DFT results

B7NP6 (I-4m2), -1.5% biaxial strain in the (001) plane by GGA-PBEsol => computed bandgap 0.37 eV
monoclinic PbTi3O7 (#11), uniaxial [010] strain of -3% by B1WC => computed bandgap 3.19 eV
triclinic SrAg2SiS3Se (#1) by HSE12 => computed bandgap 1.88 eV
tetragonal Sr2SnGeP4 (#82) by GW (G0W0@HSE06) => computed bandgap 1.85 eV
monoclinic Li2YScS4 (#10) by PBE0 => computed bandgap 3.29 eV
orthorhombic Ni8Zn5HgGe2 (#65), (001)-plane biaxial strain: +1.6% by GGA-PBEsol => computed bandgap 0.00 eV
rhombohedral In6WO12 (#148), under biaxial strain of +2.4% in the (10-10) plane, other dimensions fixed by GGA-PBEsol => computed bandgap 1.55 eV
monoclinic Sn5S4Se6 (#12) by HSE06+D3(BJ) => computed bandgap 1.56 eV [measured: SnS0.8Se1.2 (alloy, P-3m1): optical gap 1.53 eV (300 K, piezoreflectance)]
MnAl2Ge (Cmcm), no spin by GGA-PBEsol => computed bandgap 0.00 eV
triclinic Li7Al (#2) by r²SCAN+SOC => computed bandgap 0.00 eV
orthorhombic Ca3LaSe4 (#65), using the Sr3LaSe4 cell parameters by HSE06 hybrid DFT => computed bandgap 0.00 eV
trigonal AuAgF6 (#147) by HSE06 hybrid DFT => computed bandgap 0.27 eV